Computed values

Q: What does GGA-PBEsol give for tetragonal Ge2Si [I-4m2] (under biaxial strain of +2% in the (110) plane)?
A: The volume is 22.5 Å³/atom.

Task: estimate the GGA-PBE result for hexagonal BaLa3Sb3S [P-6m2] (under an applied pressure of 1.5 GPa).
Answer: volume 38.7 Å³/atom

Task: estimate the GGA-PBE result for orthorhombic ScNiP [Pnma].
Answer: volume 14.0 Å³/atom

Q: What does MACE-MPA-0 (machine-learned potential) give for SnGeSeTe [R3m]?
A: The volume is 28.6 Å³/atom.

Experimentally, SiC (R3m) has a volume of 10.34 Å³/atom (27-layer polytype, diffraction).
Task: estimate the GGA-PBEsol result for 27R-SiC [R3m].
Answer: volume 10.3 Å³/atom

Task: estimate the GGA-PBE result for hexagonal FePtAs [P-62m].
Answer: volume 15.0 Å³/atom

Measurements on YTiO3 (Pnma) find a volume of 11.47 Å³/atom (127 K, diffraction).
Q: What does PET-OMat-S (machine-learned potential) give for cubic YTiO3 [Pm-3m]?
A: The volume is 11.8 Å³/atom.

Task: estimate the GGA-PBE result for tetragonal Sn2FeNbO6 [P4/mmm] (remark: doubtful).
Answer: volume 12.9 Å³/atom

Measurements on unstrained B6O (R-3m) find a volume of 7.34 Å³/atom (diffraction).
Task: estimate the SCAN result for α-boron suboxide (-4.5% [0001] uniaxial strain).
Answer: volume 7.0 Å³/atom

Q: What does DFT-LDA give for tetragonal BaNi2GaSi [I4mm]?
A: The volume is 18.2 Å³/atom.

Task: estimate the PBE+U result for Gd2Re2O7Br2 [C2/m].
Answer: volume 14.6 Å³/atom

Task: estimate the DFT-LDA result for monoclinic HfTi2SiO8 [Pm] (+3% [010] uniaxial strain).
Answer: volume 10.1 Å³/atom

Task: estimate the GGA-PBE result for hexagonal PdRuSi [P-62m].
Answer: volume 14.2 Å³/atom

In the lab, SnTe (Fm-3m) shows a volume of 31.45 Å³/atom (diffraction).
Task: estimate the GGA-PBE result for rock-salt SnTe [Fm-3m].
Answer: volume 32.7 Å³/atom

Q: What does vdW-DF give for monoclinic CrMnP2S6 [C2] (under biaxial strain of +1.5% in the (001) plane)?
A: The volume is 22.0 Å³/atom.

Task: estimate the GGA-PBEsol result for VCr2O6 [P-421m].
Answer: volume 9.5 Å³/atom

Task: estimate the PET-OMAD-S+D3(BJ) (machine-learned potential) result for rhombohedral HgZnSeTe [R3m] (under biaxial strain of +2.4% in the (0001) plane).
Answer: volume 28.1 Å³/atom

Task: estimate the DFT-LDA result for cubic ScSi3 [Pm-3m].
Answer: volume 14.8 Å³/atom

Q: What does PET-OMat-S (machine-learned potential) give for TaWMo2P4 [Amm2]?
A: The volume is 14.9 Å³/atom.

Task: estimate the GGA-PBEsol result for trigonal Ga2NP [P3m1] (under an applied pressure of 5 GPa).
Answer: volume 14.9 Å³/atom

Task: estimate the GGA-PBE result for orthorhombic NaLaZr2O6 [Pmma] (under biaxial strain of +2.4% in the (010) plane).
Answer: volume 14.2 Å³/atom

Task: estimate the GGA-PBEsol result for monoclinic NbMo3 [P2/m].
Answer: volume 15.8 Å³/atom

As measured, SrO2 (I4/mmm) at ambient pressure has a volume of 13.76 Å³/atom (diffraction).
Task: estimate the PET-OMat-S (machine-learned potential) result for orthorhombic strontium peroxide [Cmmm] (under an applied pressure of 4 GPa).
Answer: volume 14.4 Å³/atom

Task: estimate the SevenNet-l3i5+D3(BJ) (machine-learned potential) result for orthorhombic BaSrZrHfO6 [Pmmm].
Answer: volume 14.6 Å³/atom